DFT results

RPBE run on CaF2-type platinum dialuminide (remark: doubtful: it includes the strain energy of another functional's geometry) finished: formation energy = -0.84 eV/atom; vs measured: formation enthalpy -252 kJ/mol (quoted from the de Boer and Pretorius compilations)
MACE-MPA-0 (machine-learned potential) run on In2AlAsSb2 (Cm, no. 8) finished: formation energy = -0.18 eV/atom
r²SCAN run on Ta2Mo3 (Fmmm) (remark: doubtful: it includes the strain energy of another functional's geometry) finished: formation energy = -0.06 eV/atom
LDA run on ordered WS1.25Te0.75 (Cm, no. 8) (remark: doubtful: it includes the strain energy of another functional's geometry) finished: formation energy = -0.65 eV/atom
LDA run on 1T-TiSe2 (P-3m1), sheet, 1 layer (remark: doubtful: it includes the strain energy of another functional's geometry) finished: formation energy = -1.07 eV/atom
r²SCAN run on Mg2CdZn3O6 (P3m1, no. 156) finished: formation energy = -1.94 eV/atom
PBEsol run on In2NP (P3m1, no. 156) finished: formation energy = 0.06 eV/atom
PET-OMat-S (machine-learned potential) run on Ag3CuAu2In2 (Pmm2, no. 25) finished: formation energy = 0.03 eV/atom
LDA run on GaTe (I4/mcm) (remark: doubtful: it includes the strain energy of another functional's geometry) finished: formation energy = -0.16 eV/atom; vs measured: GaTe (C2/m): formation enthalpy -78 kJ/mol (298 K, calorimetry)
PBE+D3 run on ordered Si0.5Ge0.5O2 (I41md, no. 109) (remark: doubtful: it includes the strain energy of another functional's geometry) finished: formation energy = -2.12 eV/atom
PBEsol run on SnGeSi2O8 (C2) finished: formation energy = -2.12 eV/atom
rev-vdW-DF2 run on GeBi2Se2Te2 (R3m), sheet, 1 layer finished: formation energy = -0.19 eV/atom
r²SCAN run on Sn3Ag4In5 (Cm, no. 8) finished: formation energy = 0.03 eV/atom
r²SCAN run on β-quartz GeO2 (P6222) (remark: doubtful: it includes the strain energy of another functional's geometry) finished: formation energy = -1.64 eV/atom; vs measured: GeO2 (hexagonal, P3121): formation enthalpy -132.2 kcal/mol (298 K)
PBE+D3(BJ) run on Hf2ZrS3Se3 (P3m1, no. 156) finished: formation energy = -1.51 eV/atom
PBEsol run on ordered GaP0.4As0.6 (R3m, no. 160) finished: formation energy = -0.34 eV/atom
LAK run on titanium dioxide (P3221, no. 154) (remark: doubtful: it includes the strain energy of another functional's geometry) finished: formation energy = -3.24 eV/atom; vs measured: TiO2 (phase not stated): formation enthalpy -944.7 kJ/mol (298 K)
PBE run on MgAlInS4 (Imma, no. 74) finished: formation energy = -0.99 eV/atom
MS2 run on WSSe (P-3m1, no. 164) (remark: doubtful: it includes the strain energy of another functional's geometry) finished: formation energy = -0.69 eV/atom
r²SCAN run on ε-InSe (P-6m2), sheet, 1 layer (remark: doubtful: it includes the strain energy of another functional's geometry) finished: formation energy = -0.66 eV/atom
RPBE run on orthorhombic platinum silicide (remark: doubtful: it includes the strain energy of another functional's geometry) finished: formation energy = -0.65 eV/atom; vs measured: formation enthalpy -120 kJ/mol, or -0.62 eV/atom (298.15 K)
LDA run on YScAl4N6 (Cm) (remark: doubtful: it includes the strain energy of another functional's geometry) finished: formation energy = -1.82 eV/atom
SevenNet-l3i5 (machine-learned potential) run on Mo3TlTe3 (P63/m, no. 176) finished: formation energy = -0.33 eV/atom
PBE run on MnFeTa2O8 (Cm) finished: formation energy = -2.26 eV/atom